DFT results

When NaAuC2N2 in #148 (-1% biaxial strain parallel to (0001)) is calculated with r²SCAN, the volume is 17 Å3/atom.
When BiSbSeTe2 in #12 (+3% biaxial strain parallel to (100)) is calculated with PBE+D3(BJ), the volume is 31 Å3/atom.
We ran GGA-PBE on cobalt monosilicide in #59 and found that its volume is 11 Å3/atom.
When MgSn5O6 in #99 (+0.8% biaxial strain parallel to (001)) is calculated with SevenNet-0+D3(BJ) (machine-learned potential), the volume is 18 Å3/atom.
We ran PET-MAD-S 1.6 (machine-learned potential) on ZrMoN2 in #187 and found that its volume is 13 Å3/atom.
We ran SevenNet-0 (machine-learned potential) on CoNi3Al4 in #229 and found that its volume is 12 Å3/atom.
We ran PBE+D3 on wurtzite mercury telluride in #186 and found that its volume is 36 Å3/atom. In the lab, HgTe (F-43m) shows a volume of 34.01 Å³/atom (diffraction).
We ran SevenNet-l3i5 (machine-learned potential) on SrCaRu2O6 in I-42m (+1% biaxial strain in the (001) plane) and found that its volume is 12 Å3/atom.
When TiSi2C2Sn in #44 is calculated with MACE-MPA-0 (machine-learned potential), the volume is 15 Å3/atom.
We ran GGA-PBEsol on cubic barium titanate in #221 (-2% biaxial strain parallel to (111)) and found that its volume is 12 Å3/atom. Experimentally, unstrained BaTiO3 (Pm-3m) has a volume of 12.89 Å³/atom (diffraction).
When scandium oxide in #167 is calculated with PET-MAD-S 1.6 (machine-learned potential), the volume is 12 Å3/atom. Experiment gives Sc2O3 (Ia-3) a volume of 11.96 Å³/atom (diffraction).
We ran r²SCAN on LaZrNO2 in #51 (5 GPa) and found that its volume is 14 Å3/atom.
We ran PET-MAD-S 1.6 (machine-learned potential) on GeSi3 in #115 (+2% biaxial strain parallel to (100)) and found that its volume is 21 Å3/atom.
When Cu2NiSn in #59 (+1.5% biaxial strain parallel to (001)) is calculated with GGA-PBE, the volume is 15 Å3/atom. Experimentally, unstrained Cu2NiSn (Fm-3m) has a volume of 13.26 Å³/atom (diffraction).
When SrSnTi2Se6 in #123 (4.5 GPa) is calculated with PET-OMAD-S (machine-learned potential), the volume is 23 Å3/atom.
When Ge7Si in #146 is calculated with GFN1-xTB (tight binding), the volume is 22 Å3/atom.
When Li3In in #225 is calculated with PET-OMat-S (machine-learned potential), the volume is 18 Å3/atom.
When Pt3NiTe4 in #160 is calculated with rev-vdW-DF2, the volume is 22 Å3/atom.
When zirconium nitride in #194 is calculated with GGA-PBE, the volume is 13 Å3/atom. In the lab, ZrN (Fm-3m) shows a volume of 11.99 Å³/atom (diffraction).
When BaSrIn2O5 in Cc (+1% uniaxial strain along [100]) is calculated with SevenNet-0 (machine-learned potential), the volume is 17 Å3/atom.
We ran GGA-PBE on C54 titanium disilicide in #70 (+2.4% biaxial strain parallel to (001)) and found that its volume is 15 Å3/atom. Measurements on unstrained TiSi2 (Fddd) find a volume of 14.14 Å³/atom (diffraction).
When RbYCdN2 in #16 (-1.2% biaxial strain parallel to (100)) is calculated with PET-OMAD-S (machine-learned potential), the volume is 23 Å3/atom.
When Sc3In2N5 in #12 is calculated with PET-OMAD-S (machine-learned potential), the volume is 12 Å3/atom.
We ran PET-MAD-S 1.6 (machine-learned potential) on zinc-blende ZnS in #216 (-0.5% uniaxial strain parallel to [110]) and found that its volume is 20 Å3/atom. In experiments on unstrained ZnS (F-43m), the volume is 19.84 Å³/atom (diffraction).